DFT results

tetragonal zircon BiVO4 (space group I41/amd), Li substituting for V, 12.5% Li
functional: HSE06
a: 7.293 Å
unit-cell parameter c: 6.471 Å
mean distance between the dopant and its 4 nearest neighbours: 1.951 Å
ΔV_atom/V_atom: 0.435 %

orthorhombic SiP₂ (space group Pnma)
functional: r2SCAN+D3(BJ)
computed smallest direct gap: 1.528 eV
expt.: smallest direct gap = 2.26 eV (orthorhombic layered, polarisation-resolved reflectance contrast)

trigonal Au₂Ni₇ (space group P3̄1m), nickel-site copper (next to 6 Au and 6 Ni), substituted fraction x = 1/21
functional: PET-OMat-S (machine-learned potential)
substitution energy: -0.1 eV

triclinic ZnCd₂S₂Se (space group P1), cadmium-site aluminum (site 4 of 4), substituted fraction x = 1/8
functional: r2SCAN
computed maximum gap around the Fermi energy: 1.387 eV
computed ε(lowest unoccupied) − ε(highest occupied): 0.000 eV

tetragonal AgRhMg₆(100) (space group I4/mmm), thickness t = 6.8 Å
functional: r2SCAN+SOC
remark: doubtful: it includes the strain energy of another functional's geometry
specific surface energy: 1.0 J/m^2

trigonal In₄Cu₃Ni₅ (space group P3m1)
functional: r2SCAN+SOC
density of states within about 0.4 eV of the Fermi energy: 0.537 states/eV per atom

hexagonal ordered Sn₀.₅Ge₀.₂₅Si₀.₂₅ (space group P6₃mc), neutral silicon-on-tin antisite defect (next to 1 Si and 3 Sn), 32-atom supercell, elemental reference states
functional: PET-MAD-S 1.6 (machine-learned potential)
E_f: -0.1 eV

rhombohedral CuK₂RbCs₂Sb₂ (space group R3̄m), rubidium-site strontium, substituted fraction x = 1/4
functional: LDA
remark: doubtful: the moment doesn't fit the electron count, so bands are partly filled on this k-mesh
net spin magnetisation per cell: 0.750 μ_B
maximum atom-resolved spin moment: 0.259 μ_B

cubic Zn₇Ta (space group Fm3̄m), neutral zinc vacancy defect (next to 2 Ta and 10 Zn), 32-atom supercell, Ta-rich conditions
functional: SevenNet-l3i5 (machine-learned potential)
E_f: 0.1 eV

tetragonal ZnHg₂CdS₄(100) (space group I4̄2m), thickness t = 14.3 Å
functional: PBEsol
electron affinity: 5.6 eV

tetragonal In₂AgPSe₂ (space group I4̄m2)
functional: r2SCAN
hole conductivity effective mass (directional harmonic mean): 0.143 m_0

rhombohedral HfSrSb₂ (space group R3̄m)
functional: PET-OMat-S (machine-learned potential)
C44: 43.08 GPa
ν_VRH: 0.283
speed of sound (longitudinal, polycrystalline): 3.538 km s⁻¹
polycrystalline transverse sound velocity: 1.948 km s⁻¹
θ_D^el: 207.4 K